Simulation summary

Sr2MnF6 (Cmce) by PBE+U -> volume 15 Å3/atom
tetragonal GeSb2Te4 (No. 119) by LDA -> volume 31 Å3/atom
orthorhombic MoVTi2N2 (No. 44), [010] axis strained uniaxially by -1% by PBEsol -> volume 12 Å3/atom
CoSb2 (Pnnm), -2% biaxial strain in the (010) plane by MACE-MPA-0 (machine-learned potential) -> volume 20 Å3/atom
monoclinic ZrHfO4 (No. 4), under biaxial strain of +1.5% in the (010) plane by PBEsol -> volume 11 Å3/atom
rhombohedral Cu2NiPt (No. 160) by EAM (force field) -> volume 12 Å3/atom
1T-TiTe2 (No. 164), under biaxial strain of -2.4% in the (0001) plane by r2SCAN+D3(BJ) -> volume 26 Å3/atom [expt.: unstrained TiTe2 (P-3m1): volume 26.76 Å³/atom (diffraction)]
Au3PdSn4 (P2/m) by PET-OMat-S (machine-learned potential) -> volume 23 Å3/atom
hexagonal GaBAs2 (No. 187) by rVV10 -> volume 24 Å3/atom
tetragonal Pb2Cu2Th (No. 129) by r2SCAN+SOC -> volume 22 Å3/atom
orthorhombic Si2CN4 (No. 41), under biaxial strain of +3.6% in the (001) plane by GFN1-xTB (tight binding) -> volume 15 Å3/atom
tetragonal PdSe (No. 84), [110] axis strained uniaxially by -1.2% by CHGNet 0.3.0 (machine-learned potential) -> volume 21 Å3/atom [expt.: unstrained PdSe (P42/mbc): volume 19.50 Å³/atom (153 K, diffraction)]
TaNbCN (P63mc), +1.6% biaxial strain in the (0001) plane by PET-OMat-S (machine-learned potential) -> volume 12 Å3/atom
rhombohedral Sn2CoMnO6 (No. 146), under biaxial strain of -1.2% in the (0001) plane by PBEsol -> volume 11 Å3/atom
orthorhombic SnGaCu6 (No. 25) by PET-OMAD-S (machine-learned potential) -> volume 13 Å3/atom
CsCl-type CoSi (Pm-3m) by r2SCAN -> volume 11 Å3/atom
vacancy-ordered double perovskite SnCs2I6, under biaxial strain of +0.5% in the (110) plane by r2SCAN+D3(BJ)-ATM -> volume 45 Å3/atom [expt.: unstrained SnCs2I6 (Fm-3m): volume 43.67 Å³/atom (293 K, diffraction)]
rhombohedral Co4GeSi3 (No. 146), under biaxial strain of -1% in the (10-10) plane by PET-MAD-S 1.6 (machine-learned potential) -> volume 11 Å3/atom
Si3CGe2 (P3m1) by PBEsol -> volume 17 Å3/atom
rhombohedral SnCd2GeO6 (No. 146) by PBE -> volume 12 Å3/atom
orthorhombic TaVSe4 (No. 65) by PET-OMat-S (machine-learned potential) -> volume 23 Å3/atom
monoclinic Ge2STe (No. 6), under biaxial strain of -1.6% in the (100) plane by PET-OMat-S (machine-learned potential) -> volume 26 Å3/atom
wurtzite GaAs (No. 186) by RPBE -> volume 25 Å3/atom [expt.: GaAs (F-43m): volume 22.59 Å³/atom (diffraction)]
trigonal SiGe (No. 156), under biaxial strain of +3% in the (0001) plane by GFN1-xTB (tight binding) -> volume 24 Å3/atom
rhombohedral NbTa2N3 (No. 155), under biaxial strain of +0.8% in the (10-10) plane by LDA -> volume 11 Å3/atom
cubic Cu (No. 225) by MEAM (force field) -> volume 12 Å3/atom [expt.: volume 11.81 Å³/atom (diffraction)]
B2 AgMg (No. 221) by PBEsol -> volume 18 Å3/atom [expt.: volume 17.64 Å³/atom (diffraction)]
hexagonal CuPt3 (No. 187) by PBEsol -> volume 14 Å3/atom
orthorhombic NiPt2Ge2 (No. 38) by PET-OMAD-S (machine-learned potential) -> volume 15 Å3/atom
orthorhombic SnZrO4 (No. 30) by rigid-ion Morse (force field) -> volume 12 Å3/atom
tetragonal Al8NiCuMo2 (No. 123), under biaxial strain of -2.4% in the (100) plane by PET-MAD-S 1.6 (machine-learned potential) -> volume 17 Å3/atom
tetragonal TiHfSr2O6 (No. 83), [001] axis strained uniaxially by -0.5% by PBEsol -> volume 13 Å3/atom